Calculated properties

r2SCAN and r2SCAN+rVV10 gives TlCl2 (space group I41/a) a static dielectric constant ε0 of 11.9. r2SCAN and r2SCAN+rVV10 predicts that orthorhombic ordered W0.5Mo0.5S2 (space group Cmm2) has a max. polar LO freq. of 459 1/cm. DFT (r2SCAN) gives Cr2HfS4 (space group C2/m) (at 600 K) a phonon frequency below which 50% of the heat is carried of 50 1/cm and a phonon frequency below which 90% of the heat is carried of 135 1/cm. r2SCAN+rVV10 predicts that orthorhombic PbS (space group Cmcm) (remark: without LO-TO splitting) has a top zone-centre optical mode of 218 1/cm. In experiments on PbS (Fm-3m), the highest zone-centre phonon is 65.04 cm⁻¹ (300 K, zone-centre TO phonon). r2SCAN+rVV10 gives tetragonal GeHgLi2Se4 (space group I-42m) (calculated at 300 K) a median mean free path Λ of thermal energy carriers of 12 nm, a median heat-carrier speed of 1.4 km/s and a τ_median of heat-conducting phonons of 11 ps. DFT (r2SCAN) predicts that Mg(OH)F (space group Pnma) has an upper limit of the phonon spectrum of 3830 1/cm, a highest zone-centre LO frequency of 3830 1/cm, an average phonon frequency of 688 1/cm, an equivalent Debye temperature for the first phonon frequency moment of 1319 K, a largest gap in the vibrational density of states (VDOS) of 2879 1/cm and a zero-point energy (ZPE) of 127.9 meV per atom. r2SCAN+rVV10 gives hexagonal InS (space group P6_3/mmc) an upper limit of the phonon spectrum of 325 1/cm, a highest zone-centre LO frequency of 316 1/cm, an average phonon frequency of 183 1/cm, an equivalent Debye temperature for the first phonon frequency moment of 351 K, a largest gap in the vibrational density of states (VDOS) of 91 1/cm and a zero-point energy (ZPE) of 34.1 meV per atom. DFT (r2SCAN) predicts that trigonal CSi (space group P3m1) (calculated at 300 K) has a median mean free path Λ of thermal energy carriers of 720 nm, a median heat-carrier speed of 7.0 km/s and a τ_median of heat-conducting phonons of 87 ps.